Rb2MgICl3 (space group Immm) by DFT (PBEsol) → electron effective mass 0.37 m_e
GaBAl4N6 (space group Cm) by r2SCAN meta-GGA → density 3.871 g/cm³, mean distance to the nearest neighbour 1.765 Å, lattice constant a 5.224 Å, lattice constant b 9.083 Å, lattice constant c 5.210 Å, β of the conventional cell 109.0 °
Mo2SSe2Te (space group R3m), biaxially strained by -1.2% in the (0001) plane by LC-ωPBE → computed band gap 4.55 eV
ordered Zr0.5Ti0.5Si (space group Amm2) by DFT (PBEsol) → bulk modulus 151 GPa
As5P3 (space group P3m1), uniaxial [11-20] strain of +1% by vdW-DF-cx → volume 22.5 Å³/atom
Lu2S2BrI (space group Pmm2) by rVV10 (remark: without LO-TO splitting) → highest zone-center phonon 315 cm-1
Ga2STe2 (space group Imm2) by HSE06 hybrid DFT → computed smallest direct gap 2.425 eV
SrPt3Tl2 (space group P6/mmm) by rSCAN → formation energy -0.41 eV/atom
Zr5Ga (space group Cmmm) by PET-OMat-S (machine-learned potential) → formation energy -0.19 eV/atom
In2S2Se (space group I41md) by DFT-LDA → electron effective mass 0.23 m_e
ZrSnO4 (space group Cmmm), periodic 1/1 multilayer by DFT (PBEsol) → volume 12.5 Å³/atom
magnesium telluride (space group F-43m) by r2SCAN meta-GGA → volume 33.8 Å³/atom [experiment: MgTe (P63mc): volume 33.00 Å³/atom (diffraction)]